* Al3CoNiRu (space group P4mm, No. 99), (110)-plane biaxial strain: -1%: DFT-r2SCAN lattice parameter a 2.922 Å, c-axis length 8.425 Å, ρ 6.920 g/cc, avg. NN distance r_NN 2.472 Å, shortest Ni–X distance (X in the first shell) 2.464 Å, longest Ni–neighbour distance in the first coordination sphere 2.922 Å
* I4In2Sr (space group C2/m, No. 12): DFT-r2SCAN lattice parameter a 15.70 Å, unit-cell edge length b 4.784 Å, c-axis length 10.55 Å, ρ 4.409 g/cc, avg. NN distance r_NN 3.275 Å, angle β between the conventional lattice vectors a and c 128.3 deg
* F6PbRb2Zn (space group Fm-3m, No. 225), under 2.5 GPa pressure: DFT-r2SCAN lattice parameter a 8.755 Å, ρ 5.518 g/cc, avg. NN distance r_NN 2.261 Å, shortest Rb–X distance (X in the first shell) 3.101 Å, longest Rb–neighbour distance in the first coordination sphere 3.101 Å, relative volume variation -3.636 %
* ordered Mo0.25W0.75 (space group Immm, No. 71), (010)-plane biaxial strain: +1%: DFT-r2SCAN lattice parameter a 3.195 Å, unit-cell edge length b 4.439 Å, c-axis length 9.043 Å, ρ 16.77 g/cc, avg. NN distance r_NN 2.735 Å, shortest Mo–X distance (X in the first shell) 2.735 Å
* GeSiC2 (space group P-4m2), -1.2% biaxial strain in the (001) plane: DFT-r2SCAN lattice parameter a 3.119 Å, c-axis length 4.492 Å, ρ 4.741 g/cc, avg. NN distance r_NN 1.904 Å, shortest Si–X distance (X in the first shell) 1.886 Å, longest Si–neighbour distance in the first coordination sphere 1.886 Å
* CrV5 (space group Cmmm, No. 65): DFT-r2SCAN lattice parameter a 4.095 Å, unit-cell edge length b 12.81 Å, c-axis length 2.950 Å, ρ 6.583 g/cc, avg. NN distance r_NN 2.525 Å, average nearest-neighbor distance around Cr (CN = 8) 2.525 Å
* C49 Si2Ti (space group Cmcm, No. 63), (100)-plane biaxial strain: +2%: DFT-r2SCAN lattice parameter a 3.489 Å, unit-cell edge length b 13.78 Å, c-axis length 3.636 Å, ρ 3.952 g/cc, avg. NN distance r_NN 2.506 Å, shortest Ti–X distance (X in the first shell) 2.604 Å [expt.: Si2Ti (Cmcm): a = 3.55, b = 13.49, c = 3.55 Å (film, X-ray diffraction, on the paper's own axes); unstrained Si2Ti (C49, Cmcm): density 3.9 g/cm³]
* O2V(R), (110)-plane biaxial strain: +1.5%: DFT-r2SCAN lattice parameter a 4.563 Å, c-axis length 2.873 Å, ρ 4.606 g/cc, avg. NN distance r_NN 1.921 Å, shortest O–X distance (X in the first shell) 1.915 Å, longest O–neighbour distance in the first coordination sphere 1.973 Å [expt.: unstrained VO2 (rutile, P42/mnm): a = 4.54 Å (X-ray diffraction); unstrained VO2 (tetragonal, P42/mnm): density 4.65 g/cm³ (theoretical density)]
* ordered Ge0.5Si0.5O2 (space group P2/c, No. 13): DFT-r2SCAN lattice parameter a 4.201 Å, unit-cell edge length b 5.183 Å, c-axis length 4.625 Å, ρ 5.432 g/cc, avg. NN distance r_NN 1.784 Å, angle β between the conventional lattice vectors a and c 91.25 deg
* IrPSb (space group P21/c, No. 14), (001)-plane biaxial strain: +1.5%: DFT-r2SCAN lattice parameter a 6.339 Å, unit-cell edge length b 6.285 Å, c-axis length 6.242 Å, ρ 10.01 g/cc, avg. NN distance r_NN 2.439 Å, shortest P–X distance (X in the first shell) 2.367 Å
* Al4Ga2N5P (space group P3m1, No. 156), (11-20)-plane biaxial strain: +0.75%: DFT-r2SCAN lattice parameter a 3.247 Å, c-axis length 16.09 Å, ρ 3.962 g/cc, avg. NN distance r_NN 1.942 Å, shortest N–X distance (X in the first shell) 1.896 Å, longest N–neighbour distance in the first coordination sphere 1.980 Å
* InAl2B2As5 (space group R3m): DFT-r2SCAN lattice parameter a 3.818 Å, c-axis length 48.09 Å, ρ 4.636 g/cc, avg. NN distance r_NN 2.262 Å
* Al3In2IrSc3 (space group P-62m, No. 189): DFT-r2SCAN lattice parameter a 6.941 Å, c-axis length 4.202 Å, ρ 6.038 g/cc, avg. NN distance r_NN 2.698 Å
* La2NiPdSb2 (space group P-6m2, No. 187): DFT-r2SCAN lattice parameter a 4.529 Å, c-axis length 8.365 Å, ρ 7.670 g/cc, avg. NN distance r_NN 2.855 Å
* ordered Mg0.5Zn0.5O (space group Pmmn, No. 59), (100)-plane biaxial strain: +1.5%: DFT-r2SCAN lattice parameter a 2.976 Å, unit-cell edge length b 4.295 Å, c-axis length 6.078 Å, ρ 5.202 g/cc, avg. NN distance r_NN 2.113 Å, shortest O–X distance (X in the first shell) 2.101 Å
* RbCrF6 (space group R-3), -2.4% biaxial strain in the (0001) plane: DFT-r2SCAN lattice parameter a 7.278 Å, c-axis length 7.518 Å, ρ 3.632 g/cc, avg. NN distance r_NN 1.904 Å, shortest F–X distance (X in the first shell) 1.767 Å, longest F–neighbour distance in the first coordination sphere 1.767 Å